Computed values

Ta3N5 (space group Cmcm)
functional: r2SCAN meta-GGA
calculated energy gap: 1.60 eV

GdBiSn2O7 (space group Fd-3m), configurationally random alloy
functional: HSE06 hybrid DFT
remark: The cell didn't keep the structure that is given, since the atoms of one kind of site moved 0.21 Å together, so its values are those of a distorted form
calculated energy gap: 4.47 eV

Sc3.75Al0.25C3 (space group I-43d), configurationally random alloy
functional: HSE06 hybrid DFT
calculated energy gap: 1.14 eV

YSb3O9 (space group P2_1/m)
functional: r2SCAN meta-GGA
calculated energy gap: 2.34 eV

CdSe1−xSx (x = 0.629) (space group F-43m), configurationally random alloy
functional: HSE06 hybrid DFT
calculated energy gap: 1.87 eV

CuxAg1−xAlS2 (x = 0.125) (space group I-42d), configurationally random alloy
functional: HSE06 hybrid DFT
calculated energy gap: 2.99 eV

GaAlO3 (space group R-3c), configurationally random alloy
functional: HSE06 hybrid DFT
calculated energy gap: 5.94 eV
lab value: GaAlO3 (alloy, R-3c): band gap 6.45 eV (film, XPS energy-loss onset)

Zr(O1−xSx)2 (x = 0.125) (space group P2_1/c), configurationally random alloy
functional: HSE06 hybrid DFT
remark: The cell didn't keep the structure that is given, since its atoms moved up to 1.0 Å from their sites, so its values are those of a distorted form
calculated energy gap: 3.57 eV

VSbO4 (space group I4_1md)
functional: r2SCAN meta-GGA
calculated energy gap: 0.12 eV

LuV0.5Fe0.5O3 (space group Pnma), random alloy
functional: HSE06 hybrid DFT
calculated energy gap: 2.17 eV

TaTi4N4 (space group I4/m)
functional: r2SCAN meta-GGA
calculated energy gap: 0.00 eV

BeZn3S4 (space group I-42m)
functional: r2SCAN meta-GGA
calculated energy gap: 3.37 eV